Computed values

compound, space group, case, functional, remark, result, measured
beta-Si3N4, P63/m, started as P63/m, PBE, -, bulk modulus 233 GPa, bulk modulus 270 GPa (equation of state)
MoSTe, #186, -, optB88-vdW, -, computed minimum direct band gap 1.299 eV, -
cubic ScN, -, -2.4% [110] uniaxial strain, PBE, -, volume 11.3 Å3/atom, unstrained ScN (Fm-3m): volume 10.94 Å³/atom (diffraction)
TiVMoN3, P3m1, -, PET-OMat-S (machine-learned potential), without LO-TO splitting, maximum zone-center phonon frequency (no LO-TO splitting) 581 cm-1, -
Be₁₂Mn, #139, -, PET-OMat-S (machine-learned potential), -, formation energy from the elements -0.09 eV per atom, -
Mn₂P₂S₃Se₃, #146, (0001) in-plane biaxial strain of +0.5%, vdW-DF-cx, -, magnetic moment per atom 0.00 μB/atom, -
ScCdInO₄, #160, (11-20) in-plane biaxial strain of -3%, PBE, -, directional harmonic mean hole mass ⟨1/mh*⟩⁻¹ 1.730 m0; E_strain 11.77 meV per atom; average of the two in-plane principal stresses (tension taken as positive) -4.343 GPa, -
HfWCSi, #160, -, PBEsol, -, a-axis lattice constant 3.191 Å; cell length c 19.03 Å; ρ 11.94 g cm⁻³; average nearest-neighbour interatomic distance 2.278 Å, -